DFT results

We ran DFT-PBEsol on AlGaPSb [Pmm2] (at the lattice parameters of GaAlAsSb) and found that its Hill shear modulus is 35.49 GPa, its Hill Young's modulus EH is 86.09 GPa, its Voigt-Reuss-Hill Poisson ratio ν_VRH is 0.213, its polycrystalline longitudinal sound velocity is 4.924 km/s, its S-wave velocity of the polycrystalline material is 2.974 km/s and its Debye temperature ΘD from the average sound velocity is 331.3 K.

When Co6NbTa [P4/mmm] is calculated with MACE-MPA-0 (machine-learned potential), the Hill shear modulus is 114.7 GPa, the Hill Young's modulus EH is 296.5 GPa, the elastic stiffness c11 is 413.5 GPa, the elastic stiffness c12 is 119.0 GPa, the elastic stiffness c13 is 185.8 GPa and the elastic stiffness c33 is 338.4 GPa.

When Sb2S3 [R-3m] is calculated with PBE+D3(BJ), the Hill shear modulus is 25.60 GPa, the Hill Young's modulus EH is 62.87 GPa, the elastic stiffness c11 is 101.3 GPa, the elastic stiffness c12 is 28.48 GPa and the elastic stiffness c13 is 20.54 GPa.

We ran PET-OMat-S (machine-learned potential) on Pt and found that its Hill shear modulus is 46.08 GPa, its Hill Young's modulus EH is 130.2 GPa, its elastic stiffness c11 is 277.2 GPa, its elastic stiffness c12 is 237.2 GPa and its elastic stiffness c44 is 79.71 GPa. Experiment gives Pt (Fm-3m) a shear modulus of 62 GPa, a Young's modulus of 171 GPa (298 K, commercially pure), a C11 of 347 GPa (fcc), a C12 of 251 GPa (cubic, single crystal, 298 K) and a C44 of 77 GPa (extrapolated to 0 K).

We ran SevenNet-0 (machine-learned potential) on CoFe2Ni [R-3m] and found that its Hill shear modulus is 50.46 GPa, its Hill Young's modulus EH is 137.2 GPa, its elastic stiffness c11 is 269.0 GPa, its elastic stiffness c12 is 127.5 GPa, its elastic stiffness c13 is 85.78 GPa and its elastic stiffness c33 is 329.4 GPa.

We ran PET-OMat-S (machine-learned potential) on Al7Pb [P4/mmm] and found that its Hill shear modulus is 16.14 GPa, its Hill Young's modulus EH is 44.08 GPa, its elastic stiffness c11 is 70.80 GPa, its elastic stiffness c12 is 45.01 GPa, its elastic stiffness c13 is 45.26 GPa and its elastic stiffness c33 is 78.76 GPa.

We ran PET-OMAD-S (machine-learned potential) on InBP2 [R3m] and found that its Hill shear modulus is 44.07 GPa, its Hill Young's modulus EH is 113.3 GPa, its elastic stiffness c11 is 125.3 GPa, its elastic stiffness c12 is 50.58 GPa, its elastic stiffness c13 is 61.09 GPa and its elastic stiffness c33 is 229.7 GPa.

We ran SevenNet-0 (machine-learned potential) on Sr2ZrTaO6 [P4/mmm] and found that its Hill shear modulus is 71.45 GPa, its Hill Young's modulus EH is 186.6 GPa, its elastic stiffness c11 is 317.4 GPa, its elastic stiffness c12 is 79.93 GPa, its elastic stiffness c13 is 84.11 GPa and its elastic stiffness c33 is 309.0 GPa.